First-principles data

According to r²SCAN, neutral antisite Ge on the Sn sublattice (GeSn) in tin germanide (SnGe5) (space group Pmm2) (24-atom cell, Sn-rich) has a formation energy of -0.17 eV.
At the GGA-PBEsol level, a (100)-oriented MgGa2GeO6 surface (space group C2/c) (8.3 Å film) shows a theoretical smallest direct gap of 2.567 eV.
At the GGA-PBEsol level, In3Al2P3Sb2 (space group Imm2) shows a volume of 26.6 Å³/atom.
At the HSE level, the (11-20) surface of MgCd2Zn2Se5 (space group R3m) (6.2 Å film) shows a surface energy of 0.37 J/m2.
At the r2SCAN+SOC level, Hg substituting for Zn (next to 2 Au, 6 Mg and 2 Zn) in Mg3Au2Zn4 (space group C2/m) (1 in 16) shows a density of states within about 0.4 eV of the Fermi level of 0.300 states/eV per atom.
At the HISS level, the (100) facet of AgSnBi intermetallic (space group I4mm) (8.4 Å film) shows a work function of 4.21 eV.
At the DFT-LDA level, neutral antisite Ti on the Co sublattice (TiCo) (8-fold site) in Ti2Co4Al3 intermetallic (space group P-3m1) (36-atom cell) shows a density of states within about 0.4 eV of the Fermi level of 0.923 states/eV per atom, a net spin moment of the cell of 0.041 μB and a largest spin moment on one atom of 0.012 μB.
According to PET-OMat-S (machine-learned potential), Ir3Zn (space group Imm2) has a bulk modulus of 271 GPa.
According to GGA-PBEsol, Sc substituting for Ca in CaTeO4 (space group P2/c) (1 in 8) has a substitution energy of -0.75 eV.
At the r2SCAN+rVV10 level, the (110) facet of Zr3Fe2Rh intermetallic (space group P4/mmm) (9.0 Å film) shows a theoretical band gap of 0.00 eV.
At the PET-MAD-S 1.6 (machine-learned potential) level, francium sodium bromide (Fr2Na3Br5) (space group C2/m) shows a lowest optical phonon at the zone centre (negative if imaginary) of 32.42 cm⁻¹.
At the WC level, TaTi3Ru2Rh2Co4Al4 (space group Fmm2) shows a density of states within about 0.4 eV of the Fermi level of 0.672 states/eV per atom.
According to GGA-PBEsol, the (001) facet of Sc6Ru5Co intermetallic (space group Immm) (6.7 Å film) has a surface energy of 2.18 J/m2.
According to r²SCAN, Pb3O4 (space group Pbam) has an onset of strong absorption (10 per μm) of 2.763 eV, a reflectance at 589 nm of 22.77 %, a refractive index at 589 nm of 2.820, an extinction coefficient at 589 nm of 0.118, a refractive index at 193 nm of 1.911 and an extinction coefficient at 193 nm of 1.741. When Pb3O4 (P42/mbc) is measured, the refractive index is 2.42 (at 671 nm, mineralogical index in lithium light).
According to r²SCAN, Rh2AgSn2 intermetallic (space group P4/mbm) has a density of states within about 0.2 eV of the Fermi level of 0.345 states/eV per atom.
According to HSE, the (100) surface of CsCdInP2 (space group C2/m) (20.5 Å film) has an ionization energy of 3.91 eV.
At the r2SCAN+SOC level, the (100) facet of gold tin antimonide (AuSn5Sb4) (space group I4/mmm) (6.4 Å film) shows a theoretical band gap of 0.00 eV.
At the GGA-PBEsol level, PtCuZn3 intermetallic (space group C2/c) shows a density of states within about 0.4 eV of the Fermi level of 0.291 states/eV per atom.
At the WC level, Ba2CaCu2ZnO6 (space group P4/mmm) shows a formation energy of -1.91 eV/atom.
At the r²SCAN level, As incorporated on the Se sublattice (AsSe) in Sn4SeTe3 (space group Cmmm) (1 in 4) shows a theoretical gap between filled and empty levels of 0.000 eV.
At the MACE-MPA-0 (machine-learned potential) level, Zn incorporated on the Mg sublattice (ZnMg) in magnesium rhodium arsenide (Mg4Rh7As6) (space group Im-3m) (1 in 8) shows a substitution energy of 1.15 eV.
At the r²SCAN level, potassium germyl (space group P21/m) shows an elastic Debye temperature of 242.4 K.
At the HISS level, the (110) facet of Y2FeIrGa4 intermetallic (space group Amm2) (8.9 Å film) (remark: not the ground state) shows a density of states within about 0.2 eV of the Fermi level of 0.313 states/eV per atom, a spin polarisation near the Fermi level of 11.78 % and a largest spin moment on one atom of 3.070 μB.
According to GGA-PBEsol, S incorporated on the As sublattice (SAs) in cesium lithium arsenide (Cs3Li3As2) (space group R-3m) (1 in 8) has a lattice constant a of 6.382 Å, a lattice constant c of 22.18 Å and a change in volume per atom of -0.497 %.